DFT results

crystal & space group & system & functional & result \\
\hline
Y$_{8}$In$_{7}$SbO$_{24}$ (110) & P$\bar{1}$, No. 2 & - & r²SCAN & surface energy 1.08 J/m² \\
ordered In$_{0.75}$Ga$_{0.25}$N & P6$_{3}$mc, No. 186 & - & r²SCAN+rVV10 & shear modulus 65 GPa; Young's modulus 172 GPa \\
Co2OsGe4Te2 & P21/c & (100) surface, no spin & r²SCAN & ionization potential 5.08 eV \\
KCoGa$_{6}$ (102) & P4/mmm, No. 123 & - & r²SCAN+rVV10 & work function 3.77 eV \\
Sm$_{4}$Be$_{2}$Al$_{2}$O$_{11}$ (101) & C2, No. 5 & - & r²SCAN & surface energy 1.32 J/m² \\
In$_{2}$Al$_{4}$AsP$_{5}$ & Cm, No. 8 & - & r²SCAN+rVV10 & volume 22.3 Å³ per atom \\
Rb$_{3}$Li$_{3}$Zn$_{3}$TeS$_{5}$ & Imm2, No. 44 & - & DD-r²SCANH with spin-orbit coupling & calculated band gap 3.14 eV \\
HgMnGe$_{2}$Te$_{2}$O$_{12}$ & P$\bar{3}$, No. 147 & - & r²SCAN+U & net moment 0.00 μB per atom \\
CsLi$_{10}$MgGeSb$_{3}$S$_{16}$ & P$\bar{1}$, No. 2 & - & r²SCAN+rVV10 & energy of formation -1.02 eV per atom \\
TlY(C2O4)2·4H2O & I41/a & - & r²SCAN & density 3.00 g/cm³; energy above competing phases 35 meV/atom; cohesive energy 4.85 eV/atom \\
rubidium magnesium trifluoride & Cmcm, No. 63 & - & r²SCAN+rVV10 & energy of formation -3.52 eV per atom \\
CaYNiGa$_{3}$ (001) & P$\bar{4}$m2, No. 115 & no spin & r²SCAN & surface energy 0.49 J/m² \\
Zr$_{2}$Ru$_{2}$C$_{3}$ & C2/m, No. 12 & - & PBE0 & net moment 0.00 μB per atom \\
KLu$_{2}$CuSe$_{4}$ (130) & Cmcm, No. 63 & - & r²SCAN+rVV10 & ionization potential 4.58 eV \\
LaMgAlSiN$_{4}$ & I$\bar{4}$, No. 82 & - & PBEsol ΔSCF, scaled to measurement & estimated energy of Ce³⁺'s lowest 4f-5d absorption 2.53 eV \\
ZrPtSn & F-43m & - & r²SCAN+rVV10 & energy of formation -1.15 eV per atom \\